Calculated properties

PBEsol predicts that cubic K2SiF6 [Fm-3m] has a softest optical mode frequency at q = 0 (negative if unstable) of 45.63 cm-1.
MACE-MPA-0 (machine-learned potential) predicts that Ag₂In₃ [P3̄m1, trigonal] has a polycrystalline shear modulus in the Voigt-Reuss-Hill approximation of 5.54 GPa, a Hill Young's modulus E_H of 15.96 GPa, a C11 of 55.79 GPa, a C12 of 45.72 GPa, a C13 of 38.53 GPa and a C33 of 54.61 GPa.
PBEsol gives rock-salt YAs [Fm-3m] a bulk modulus of 83 GPa.
MACE-MPA-0 (machine-learned potential) gives Ga₂BAs₂Sb [I4̄m2, tetragonal] an average volume per atom of 22 Å³ per atom.
GW (G0W0@PBE) predicts that ordered Mg₀.₅Zn₀.₅O [R3̄m, rhombohedral] has a theoretical lowest direct band-gap energy E_dir of 4.946 eV. As measured, Mg0.5Zn0.5O (alloy, P63mc) has a band gap of 4.5 eV (film).
PBEsol predicts that KLaTe2 [R-3m] (remark: without LO-TO splitting) has an ω_max(Γ) of 146 cm-1.
GFN1-xTB (tight binding) predicts that ordered Si₀.₅Sn₀.₅ [P6̄m2, hexagonal] has an average volume per atom of 27 Å³ per atom.
RPBE predicts that NbTaMo [I4mm, tetragonal] has a ΔE_f of -0.1 eV per atom.
r2SCAN gives Ti₂VCN₂ [P3m1, trigonal] a ΔE_f of -1.5 eV per atom.
r2SCAN predicts that titanium [P6/mmm, hexagonal] (+1% uniaxial strain along [1-100]) has a theoretical bandgap of 0.0 eV. When unstrained Ti (P63/mmc) is measured, the band gap is 0 eV (a metal, no gap).
MACE-MPA-0 (machine-learned potential) gives ZrTi₂TaN₄ [P4mm, tetragonal] an average volume per atom of 11 Å³ per atom.
PBEsol predicts that InAl3Sb4 [R3m] (remark: doubtful) has an electron effective mass m* of 0.06 m₀.
GW (G0W0@PBE) predicts that RbO₃Cl [R3m, rhombohedral] (remark: doubtful: the step to a band edge, which was taken from another method's bands, may not hold here) has a theoretical bandgap of 8.7 eV.
MACE-MPA-0 (machine-learned potential) predicts that C15 LuNi₂ has an average volume per atom of 15 Å³ per atom. Experiment gives it a volume of 14.81 Å³/atom (diffraction).
PET-OMAD-S (machine-learned potential) gives ordered Mg₀.₅Cd₀.₅S [P3m1, trigonal] a bulk modulus of 57 GPa.
r2SCAN gives W2Mo [I4/mmm] a basal-plane ρλ of 8.035 10⁻¹⁶ Ω m² and a c-axis resistivity–mean free path product of 7.925 10⁻¹⁶ Ω m².
PBEsol gives chalcopyrite copper indium telluride (remark: doubtful: the gap is so narrow that the bands may be crossed or inverted) a theoretical lowest direct band-gap energy E_dir of 0.050 eV. Measurements on it find a band gap of 0.96 eV.
HSE06@PBE predicts that boron subphosphide [R3̄m, rhombohedral] (+2.4% biaxial strain in the (0001) plane) has a theoretical lowest direct band-gap energy E_dir of 3.376 eV.
PET-OMAD-S (machine-learned potential) predicts that indium(I) iodide [Cmcm, orthorhombic] (at 2 GPa) has an average volume per atom of 32 Å³ per atom. When InI (Cmcm) at ambient pressure is measured, the volume is 37.35 Å³/atom (diffraction).
PBEsol predicts that thallium bismuth selenide [C2/m, monoclinic] has an average volume per atom of 29 Å³ per atom.
HSE03 predicts that ordered Ge₀.₅Si₀.₅O₂ [Cmmm, orthorhombic] has a theoretical bandgap of 4.9 eV.
PBE+D2 predicts that L12 scandium trialuminide (remark: without LO-TO splitting) has an ω_max(Γ) of 315 cm-1.
PBE predicts that Mo3Ti [Pm-3n] has a theoretical bandgap of 0.0 eV.
r2SCAN gives GaBAs₂ [R3m, rhombohedral] (-0.75% biaxial strain in the (0001) plane) an out-of-plane strain ε_⊥ for the (0001) orientation of 0.261 %.
PET-OMAD-S (machine-learned potential) gives ordered Ta₀.₅Nb₀.₅C [R3̄m, rhombohedral] a ΔE_f of -0.7 eV per atom.
LDA gives nickeline (nickel arsenide) (-2% biaxial strain in the (0001) plane) a theoretical bandgap of 0.0 eV. Experimentally, unstrained NiAs (niccolite, P63/mmc) has a band gap of 0 eV (metallic, no gap).
MACE-MPA-0 (machine-learned potential) gives ZrTi₂NbN₄ [P4mm, tetragonal] an average volume per atom of 11 Å³ per atom.
r2SCAN+rVV10 predicts that 2H-SnS2 [P-3m1] (+0.75% biaxial strain in the (0001) plane) has a hole conductivity effective mass (directional harmonic mean) of 0.580 m₀, a strain energy of 1.295 meV per atom and a half-trace of the in-plane stress tensor (compression negative) of 1.197 GPa.
r2SCAN+rVV10 gives GaBP₂ [R3m, rhombohedral] (remark: doubtful: it includes the strain energy of another functional's geometry) a ΔE_f of -0.2 eV per atom.
optB88-vdW predicts that AgPt [P4/mmm, tetragonal] has an average volume per atom of 17 Å³ per atom.
LDA predicts that rock-salt HfN [Fm-3m] (at 12 GPa) has an average volume per atom of 11 Å³ per atom. Experiment gives HfN (Fm-3m) at ambient pressure a volume of 11.53 Å³/atom (diffraction).
non-SCC DFTB (tight binding) gives w-boron nitride [P6₃mc, hexagonal] (+2% biaxial strain in the (10-10) plane) an average volume per atom of 7 Å³ per atom. As measured, unstrained BN (F-43m) has a volume of 5.91 Å³/atom (diffraction).